DFT results

PBE gives Mn1 Se2 Zn1 [#160] an average volume per atom of 25 A^3/atom.

PBEsol gives Au4 Li12 O11 S1 [#38] an average volume per atom of 11 A^3/atom.

PBEsol predicts that Ba2 Fe1 O6 Ti1 [#123] has an average volume per atom of 12 A^3/atom.

Tersoff (force field) predicts that Ge1 Si1 [#8] (uniaxial strain ε = +1.5% along [100]) has an average volume per atom of 21 A^3/atom.

PBEsol predicts that Ge1 I1 Sc1 Se2 [#119] (biaxially strained by -2.4% in the (001) plane) has an average volume per atom of 28 A^3/atom.

PBEsol gives Mo1 N4 W1 Zr2 [#8] (biaxially strained by +0.5% in the (001) plane) an average volume per atom of 11 A^3/atom.

PBEsol gives Al1 Ba2 Li1 O4 [#123] an average volume per atom of 15 A^3/atom.

SevenNet-l3i5 (machine-learned potential) gives Cr1 F7 K3 [#127] (uniaxial strain ε = +3% along [100]) an average volume per atom of 17 A^3/atom.

PET-OMAD-S+D3(BJ) (machine-learned potential) gives zinc silicon nitride [#156] an average volume per atom of 10 A^3/atom.

PBE+D3(BJ) predicts that Al1 B3 Sb4 [#25] (at p = 1 GPa) has an average volume per atom of 21 A^3/atom.

PBEsol gives NiInSn [Amm2] an average volume per atom of 19 A^3/atom.

LAK predicts that Al1 Ga1 Se4 Zn1 [#82] has an average volume per atom of 25 A^3/atom.

PBE predicts that C2 Hf1 Si1 [#160] has an average volume per atom of 13 A^3/atom.

PET-OMat-S (machine-learned potential) gives Pd3AuSn2 [P-3m1] (+1% uniaxial strain along [1-100]) an average volume per atom of 18 A^3/atom.

optB88-vdW gives Al1 N3 P2 [#42] an average volume per atom of 12 A^3/atom.

AM05 gives SnGe2Se3 [P-3m1] an average volume per atom of 23 A^3/atom.

PBEsol predicts that Ga2 La1 [#191] (biaxially strained by -1.5% in the (0001) plane) has an average volume per atom of 23 A^3/atom. Measurements on unstrained Ga2 La1 (P6/mmm) find a volume of 23.79 Å³/atom (diffraction).

rev-vdW-DF2 predicts that L12 Ni$_{3}$Fe [#221] (biaxially strained by +2% in the (001) plane) has an average volume per atom of 11 A^3/atom. When unstrained Ni3Fe (Pm-3m) is measured, the volume is 11.14 Å³/atom (diffraction).

PET-OMat-S (machine-learned potential) predicts that spherocobaltite (cobalt carbonate) has an average volume per atom of 10 A^3/atom. Experiment gives it a volume of 9.39 Å³/atom (diffraction).

PBEsol predicts that Ni3 Pd2 Ru1 Si3 [#38] (biaxially strained by -1.5% in the (001) plane) has an average volume per atom of 12 A^3/atom.

BLYP predicts that Al2 Ga3 Sb5 [#160] has an average volume per atom of 32 A^3/atom.

PBE predicts that Ir1 Pd1 Pt2 Si4 [#6] (uniaxial strain ε = -1.5% along [001]) has an average volume per atom of 15 A^3/atom.

PBE gives HfGe2SiO8 [P3] an average volume per atom of 20 A^3/atom.

r²SCAN gives tantalum monosulfide [#194] an average volume per atom of 15 A^3/atom.